Formula	Symmetry	Case	Method	Remark	Result	measured
WMnFeAl	F-43m	-	r2SCAN meta-GGA	-	compression modulus 266 GPa	-
SO2 (sulphur dioxide)	Aea2	-	PBEsol+D3	-	computed minimum direct energy gap 2.657 eV	-
Ba3Ag2Sb4	C2/m	-	DFT (PBEsol)	without LO-TO splitting	highest optical phonon frequency at Γ 160 cm⁻¹	-
ordered Y2HfAs2.5P0.5	Cm	+1.2% strain applied along the [010] axis	r2SCAN meta-GGA	-	longest Y–neighbour distance in the first coordination sphere 2.894 angstrom; average strain perpendicular to the loading direction -0.300 %	-
BaAs	P-6m2	-	r2SCAN meta-GGA	-	mean atomic volume 36.6 A^3/atom	-
Co2PtMn	Pmmm	-	DFT (PBEsol)	not the ground state	min. optical phonon freq. at Γ (imag. as negative) 131.8 cm⁻¹	-
TlGeTe3	P21/m	-	r2SCAN meta-GGA	doubtful: the cell's symmetry or starting geometry may have kept it from a lower structure	mean atomic volume 31.8 A^3/atom	-
Ti2CrN	P63/mmc	-	DFT (PBEsol)	-	formation enthalpy -0.82 eV atom⁻¹	-
VFeNi4	Cmmm	-	r²SCAN-L	doubtful	DOS near E_F (about ±0.4 eV) 0.995 states/eV per atom; maximum spin magnetic moment on a single atom 2.090 Bohr magnetons	-
MnFe3Co2Pd4	Pmm2	-	HSE06 hybrid DFT	-	computed band gap 0.00 eV	-
SbAlCl6	C2/m	(010) plane strained biaxially by +1%, remaining dimensions unchanged	r²SCAN+D3(BJ)	-	computed band gap 3.86 eV	-
Fe3Co2Pt4Ni3	P2/m	-	HSE06 hybrid DFT	-	DOS near E_F (about ±0.4 eV) 0.199 states/eV per atom; spin polarization near the Fermi level -10.76 %; maximum spin magnetic moment on a single atom 3.562 Bohr magnetons	-
MnHgTe2	R-3m	↑↑↓↓	DFT-LDA	doubtful	energy relative to the ferromagnetically initialized state 71.32 meV per Mn atom	-
FeCo3Pd3	Imm2	pressurized to 4 GPa	r2SCAN meta-GGA	doubtful: it relaxed to a cell whose proportions differ from the given one's by over 8%	net spin moment 1.40 μB/atom	-
wurtzite indium(III) phosphide	P63mc	[0001], [1-100] shear strain component = +0.75%	r2SCAN meta-GGA	-	average electron effective mass 0.08 m_0	InP (P63mc): electron mass 0.078 m_e (nanostructure, along c, magneto-photoluminescence up to 29 T)
BaSr4SnS6	C2/m	-	HSE06 hybrid DFT	-	onset energy of strong light absorption (abs. coeff. 10/μm) 3.725 eV; R(589 nm) 17.23 %; n at 589 nm 2.419; absorption index k at 589 nm 0.000; n at 193 nm 1.692; absorption index k at 193 nm 1.190	-